First-principles data

Mn7CoBi4Sb4 (C2/m)
functional: DFT (r2SCAN)
cell volume per atom: 22.4 Å³ per atom

Ba4LuYGa2O10 (P-1, triclinic)
functional: DFT (r2SCAN)
cell volume per atom: 16.3 Å³ per atom

CuBSeS (I2_12_12_1, orthorhombic)
functional: DFT (r2SCAN)
cell volume per atom: 15.4 Å³ per atom

B20 RhSn
functional: DFT (r2SCAN)
cell volume per atom: 17.1 Å³ per atom
measured: volume = 16.90 Å³/atom (diffraction)

Cu2GaO4 (R-3m, rhombohedral)
functional: DFT (r2SCAN)
cell volume per atom: 10.3 Å³ per atom

Na2MgNb4O8 (P2/m, monoclinic)
functional: DFT (r2SCAN)
cell volume per atom: 11.0 Å³ per atom

WFe2Zn (Fm-3m, cubic), non-spin-polarized
functional: DFT (r2SCAN)
cell volume per atom: 12.1 Å³ per atom

Li2Pb2Te3 (R-3m, rhombohedral)
functional: HSE06+D3
cell volume per atom: 27.9 Å³ per atom

Sc2SiS (Cmcm, orthorhombic)
functional: DFT (r2SCAN)
cell volume per atom: 17.9 Å³ per atom

Sb2TeS2 (Pnma, orthorhombic)
functional: r2SCAN+rVV10
cell volume per atom: 29.3 Å³ per atom

Gd7ScMo6O30 (R-3, rhombohedral)
functional: r2SCAN+U
cell volume per atom: 12.2 Å³ per atom

CeHf7O16 (P1, triclinic)
functional: DFT (r2SCAN)
cell volume per atom: 11.9 Å³ per atom